Computed values

rev-vdW-DF2 predicts that monolayer HfSe₂ on monolayer GaSe (parallel, AbbA BcA stacking) (stacking notation starts at the bottom, capitals mark anions, common in-plane lattice imposed on the layers) (remark: not checked against measurements) has an electrostatic potential step (vacuum above minus below) of -58.1 mV, an interlayer shear mode of rigid layers of 13.7 cm-1 and an interlayer breathing mode of rigid layers of 27.1 cm-1. r²SCAN+rVV10 gives a gain peak (mostly the C-H stretch of CH3 bonded to N; the 3rd highest in wavenumber of 3 such) in the infrared difference spectrum (after less before, reacting groups only, field normal to the surface, 20 cm-1 line width) of the step SiMe3(NMe2) → SiMe3* + NMe2* on bare α-Al2O3(0001) (1.4 nm² cell) (remark: not checked against measurements; the product may have lower forms) an infrared intensity gained (per cell, as that of one line of the same height) of 2.7 km/mol. ωB97M(2)//PBE0-D3(BJ) predicts that the gas-phase reaction MoCpMe(CO)3 + NH3 → MoCp(NH2)(CO)3 + CH4 (remark: not checked against measurements; the barrier from the reactants' complex may be much higher) has an activation enthalpy at 298 K (one step, from separated reactants) of 238.1 kJ/mol. G0W0@r²SCAN + r²SCAN+rVV10 relaxation energies gives Ru on the W site in 2H-tungsten diselenide (remark: less sure for a partly filled d or f shell; a charge may not be stable; not converged with the cell's size; not checked against measurements) a transition level above valence band (+2/+1) of 0.04 eV. rev-vdW-DF2 with HSE06 band edges predicts that Ta on the B site in hexagonal boron nitride (using elemental reference phases for the atomic chemical potentials) (remark: not converged with the cell's size; not checked against measurements) has a formation energy with Fermi level in mid gap of 6.04 eV and a most stable charge with Fermi level in mid gap of 1 e. ωB97M-V//r²SCAN+rVV10 gives the reaction SiH2CH3* → SiH* + CH4(g) (elimination from an adsorbed fragment; the group's CH3 leaves with one of its own H atoms) at the two atoms of one dimer (Ge-SiH2CH3 and Ge-H) on Si(001)-(2×1):H surface, apart from the reacting sites (cell cross-section 2.36 nm² parallel to the surface) (remark: not checked against measurements) a reaction energy (to the separated products) of 1.84 eV, a reaction energy (to the adsorbed products, before desorption) of 1.70 eV and a desorption energy of the gaseous product of 0.14 eV. In the lab, SiC (4H, P63mc) shows a defect level below the conduction band of 0.18 eV (for Cr, acceptor) and a defect level below the conduction band of 0.74 eV (for Cr, acceptor). DD-RSH-CAM gives Cr on the Si site in 4H-silicon carbide (Wyckoff 2b site, 4-fold coordinated by C, mean neighbour distance 1.89 Å) (remark: less sure for a partly filled d or f shell; this method missed its lab check) a transition level above valence band (0/-1) of 2.23 eV and a transition level below conduction band (0/-1) of 1.11 eV. transition-state theory on HSE06-D3(BJ)//r²SCAN+rVV10 gives the reaction BuPO3H2 → O2P(OH)Bu* + H* (by O-H scission; BuPO3H2 = butylphosphonic acid) on amorphous TiO₂ with 4.1 OH per 100 Å² of surface (1.46 nm² supercell, gas pressure 10 Pa) (remark: r2SCAN+rVV10 missed its lab check on sticking probabilities; one patch of a glass that a learned potential made; the product can fall back, so it assumes a further step that takes 1 s) a log10 of the net rate per site in s⁻¹, ignoring competing reactions (150 °C) of 1.0, a log10 of the net rate per site in s⁻¹, ignoring competing reactions (250 °C) of 0.8, a log10 of the net rate per site in s⁻¹, ignoring competing reactions (350 °C) of 0.7 and a log10 of the net rate per site in s⁻¹, ignoring competing reactions (450 °C) of -0.5. optB88-vdW//rev-vdW-DF2 gives the reaction Mo(cyclo[CCHCHCHCHCH])* → Mo* + cyclo[CCHCHCHCHCH]* on Si-terminated hexagonal MoSi2(10-11) (remark: the same calculation in rev-vdW-DF2 missed its lab check; the saddle has no imaginary mode on a rigid slab) an activation barrier from the adsorbed reactant of 1.61 eV. rev-vdW-DF2 gives the sublimation Al2(C4H7O2)2(Et)4(s) → Al2(C4H7O2)2(Et)4(g) (C4H7O2 has SMILES CC(=O)C(C)[O-]) (disordered molecular crystal modeled as ordered, space group P1̄, 2 formula units in the primitive cell) (remark: this method missed its lab check on differences between like compounds; this functional's sublimation energies depend on the pseudopotentials) a static sublimation energy (no vibrations) of 152.6 kJ/mol, a sublimation enthalpy at 298 K (estimated as the static energy minus 2RT) of 147.7 kJ/mol, an energy to separate the crystal into unrelaxed molecules of 159.6 kJ/mol and an energy change of a free molecule on relaxing from its shape in the crystal of -6.9 kJ/mol. Experiment gives CaAuIn (Pnma) a = 7.382, b = 4.594, c = 8.394 Å (diffraction, on the paper's own axes). r2SCAN gives CaAuIn (Pnma) (cell setting with b < a < c) a lattice constant a of 7.379 Å, a lattice constant b of 4.627 Å and a lattice constant c of 8.399 Å. r2SCAN gives a Cl interstitial defect in cubic boron arsenide a distance from the Cl atom to its nearest neighbour, B (charge +1) of 1.72 Å and a distance from the Cl atom to its nearest neighbour, B (charge -1) of 1.79 Å. r²SCAN + T-matrix and Boltzmann transport predicts that a H interstitial defect in monoclinic zirconia (P2₁/c) (defect charge +1, conc. 1E20 cm-3, w/o free-carrier scattering, directional avg.) (remark: this method missed its lab check on dopants that give free carriers; the defect's scattering is probably a little low; the host's anharmonic force constants fit less well than usual) has a lattice thermal conductivity at 300 K (with only the defect's force-constant change, as if it had no mass) of 10.4 W/(m K). PBE0-D3(BJ) predicts that the gas-phase reaction WOCl4 + HF → WOFCl3 + HCl has a reaction enthalpy at 298 K of -14.5 kJ/mol and a reaction entropy at 298 K and 1 bar of 14 J/(mol K). r2SCAN predicts that a Ru interstitial defect in gallium nitride (GaN) (M_tot = 1 μ_B at q = +1, M_tot = 0 μ_B at q = 0, metastable state at q = 0) (remark: one charge is never the lowest (negative U); one charge would lose its carrier to a band; this method missed its lab check) has a transition level above valence band (+1/0) of 2.54 eV and a transition level below conduction band (+1/0) of -0.18 eV. ωB97X-D3(BJ) gives gaseous SeO2F2⁺ (doublet, cation of: difluorodioxoselenium) a zero-point energy of 0.305 eV, a lowest harmonic wavenumber of 209 cm-1 and a highest harmonic wavenumber of 1119 cm-1.